formula & space group & case & theory & result & measured \\
\hline
orthorhombic CoNi₃Si₈ & Pmmm & uniaxial [001] strain of +3.6% & GGA-PBEsol & unit cell dimension a 3.787 Å; b 5.242 Å; length of lattice vector c 7.857 Å; density ρ 4.895 g/cm3; ⟨d_NN⟩ 2.315 Å; shortest Ni–neighbor distance in the first coordination shell 2.312 Å & - \\
Ruddlesden-Popper Ba2ZrO4 & I4/mmm & - & GGA-PBE & unit cell dimension a 4.229 Å; length of lattice vector c 13.62 Å; density ρ 5.861 g/cm3; ⟨d_NN⟩ 2.280 Å & a = 4.205, c = 13.587 Å (diffraction) \\
monoclinic V₇NiO₁₂F₄ & Cm & - & PBE+U & unit cell dimension a 8.946 Å; b 6.562 Å; length of lattice vector c 8.944 Å; angle between the a and c axes of the conventional cell 93.10 degrees & - \\
orthorhombic EuZnSiSe₄ & Ama2 & -0.5% biaxial strain parallel to (010) & DFT-LDA & unit cell dimension a 10.38 Å; b 6.121 Å; length of lattice vector c 10.33 Å; density ρ 5.683 g/cm3; ⟨d_NN⟩ 2.418 Å; shortest Si–neighbor distance in the first coordination shell 2.289 Å & - \\
monoclinic ScGa₂BN₄ & Pm & - & GGA-PBE & unit cell dimension a 4.879 Å; b 3.131 Å; length of lattice vector c 5.623 Å; density ρ 4.856 g/cm3; ⟨d_NN⟩ 1.797 Å; angle between the a and c axes of the conventional cell 90.06 degrees & - \\
orthorhombic HfVO₄ & Cmmm & uniaxial [100] strain of +1.6% & GGA-PBEsol & unit cell dimension a 6.633 Å; b 6.601 Å; length of lattice vector c 3.055 Å; density ρ 7.286 g/cm3; ⟨d_NN⟩ 1.964 Å; shortest O–neighbor distance in the first coordination shell 1.944 Å & - \\
monoclinic MgCdZnO₃ & Cm & - & GGA-PBEsol & unit cell dimension a 11.08 Å; b 3.317 Å; length of lattice vector c 4.714 Å; density ρ 5.293 g/cm3; ⟨d_NN⟩ 2.003 Å; angle between the a and c axes of the conventional cell 115.1 degrees & - \\
tetragonal RuFeAl₂ & P4/mmm & external pressure of 4 GPa & GGA-PBE & unit cell dimension a 2.934 Å; length of lattice vector c 5.846 Å; density ρ 6.956 g/cm3; ⟨d_NN⟩ 2.525 Å; shortest Fe–neighbor distance in the first coordination shell 2.511 Å; longest Fe–X distance (X = first-shell neighbor) 2.511 Å & - \\